DFT results

According to a learned potential, on a structure that the potential relaxed and DFT didn't, ZrOH (space group P4/nmm) has a volume by a learned potential, on a structure that it relaxed and DFT didn't of 10.29 Å³ per atom, a formation energy by a learned potential, on a structure that it relaxed and DFT didn't of -2.025 eV per atom and an energy above rivals by a learned potential, on a structure that it relaxed and DFT didn't of 179 meV per atom.
According to a learned potential, on a structure that the potential relaxed and DFT didn't, ordered K0.5Li0.5BeF3 (space group C2/m) has a volume by a learned potential, on a structure that it relaxed and DFT didn't of 15.84 Å³ per atom, a formation energy by a learned potential, on a structure that it relaxed and DFT didn't of -3.373 eV per atom and an energy above rivals by a learned potential, on a structure that it relaxed and DFT didn't of 67 meV per atom.
According to a learned potential, on a structure that the potential relaxed and DFT didn't, MoGa2Al (space group I4/mmm) has a volume by a learned potential, on a structure that it relaxed and DFT didn't of 14.83 Å³ per atom, a formation energy by a learned potential, on a structure that it relaxed and DFT didn't of -0.157 eV per atom and an energy above rivals by a learned potential, on a structure that it relaxed and DFT didn't of 87 meV per atom.
According to a learned potential, on a structure that the potential relaxed and DFT didn't, CaB2 (space group P6/mmm) has a volume by a learned potential, on a structure that it relaxed and DFT didn't of 12.14 Å³ per atom, a formation energy by a learned potential, on a structure that it relaxed and DFT didn't of -0.150 eV per atom and an energy above rivals by a learned potential, on a structure that it relaxed and DFT didn't of 195 meV per atom.
According to a learned potential, on a structure that the potential relaxed and DFT didn't, Pb3CO5 (space group P21/c) has a volume by a learned potential, on a structure that it relaxed and DFT didn't of 19.36 Å³ per atom, a formation energy by a learned potential, on a structure that it relaxed and DFT didn't of -1.289 eV per atom and an energy above rivals by a learned potential, on a structure that it relaxed and DFT didn't of 48 meV per atom. Experimentally, Pb3CO5 (Pnma) has a volume of 16.12 Å³/atom (diffraction). Experimentally, Pb3CO5 (Pnma) has a formation enthalpy of -1142 kJ/mol (298 K).
At the a learned potential, on a structure that the potential relaxed and DFT didn't level, Ag3O2 (space group R-3m) shows a volume by a learned potential, on a structure that it relaxed and DFT didn't of 15.65 Å³ per atom, a formation energy by a learned potential, on a structure that it relaxed and DFT didn't of 0.111 eV per atom and an energy above rivals by a learned potential, on a structure that it relaxed and DFT didn't of 184 meV per atom.